Compound & Symmetry & System & Theory & Remark & Result & experiment \\
\hline
Ag1 Co9 & Amm2, orthorhombic & - & EAM (force field) & - & B$_0$ 175 GPa & - \\
Al1 Co2 Rh1 & R-3m, rhombohedral & - & MACE-MPA-0 (machine-learned potential) & - & C$_{44}$ 78.67 GPa; Poisson's ratio (Hill) 0.292; polycrystalline longitudinal elastic wave velocity v$_l$ 5.944 km s⁻¹; polycrystalline transverse sound velocity 3.221 km s⁻¹; Debye temperature Θ$_D$ from the average sound velocity 460.9 K & - \\
NaAlSi & P4/nmm & +1.5% biaxial strain in the (001) plane & DFT (PBEsol) & without LO-TO splitting & maximum zone-center phonon frequency (no LO-TO splitting) 387 cm^-1 & - \\
cubic HfO2 & Fm-3m & - & r2SCAN meta-GGA & - & polycrystalline longitudinal elastic wave velocity v$_l$ 6.380 km s⁻¹; polycrystalline transverse sound velocity 3.393 km s⁻¹; Debye temperature Θ$_D$ from the average sound velocity 513.4 K & HfO2 (P21/c): Debye temperature = 484 K (polycrystal, from elastic constants, from sonic-resonance elastic moduli) \\
Ge2 Pb1 Si5 & R3m, rhombohedral & - & SevenNet-0 (machine-learned potential) & - & C$_{44}$ 2.06 GPa & - \\
niobium phosphide & Fm-3m, cubic & - & DFT (PBEsol) & without LO-TO splitting & maximum zone-center phonon frequency (no LO-TO splitting) 303 cm^-1 & NbP (non-centrosymmetric body-centred tetragonal (NbAs type), I41md): highest zone-centre phonon = 389.2 cm⁻¹ (single crystal, 300 K, polarized micro-Raman) \\
Hf2 Nb1 O8 Zr1 & Pmm2, orthorhombic & ε_[001] = -1.2%, uniaxial & DFT (PBEsol) & - & energy difference ΔE with respect to the unstrained lattice 1.738 meV per atom; axial stress under uniaxial loading (tensile positive) -3.974 GPa & - \\
Ge2 Ir1 Ru7 Si6 & Pm, monoclinic & - & PET-OMat-S (machine-learned potential) & - & cell volume per atom 14.0 Å³/atom & - \\
fluorite-type PtSn$_2$ & - & - & r2SCAN meta-GGA & - & B$_0$ 107 GPa & - \\
Bi2 O6 Zn1 & P4$_2$/mnm, tetragonal & under biaxial strain of +3% in the (001) plane & DFT (PBE) & - & cell volume per atom 14.0 Å³/atom & - \\
Li1 O4 Pt1 V1 & Imma, orthorhombic & - & PBE+U & - & lattice constant a 5.984 Å; length of lattice vector b 6.177 Å; unit-cell parameter c 8.693 Å & - \\
O6 Pb2 Ta1 Ti1 & P4/mmm, tetragonal & - & DFT (PBE) & - & average DOS within approximately ±0.2 eV of the Fermi level 0.320 states/eV per atom & - \\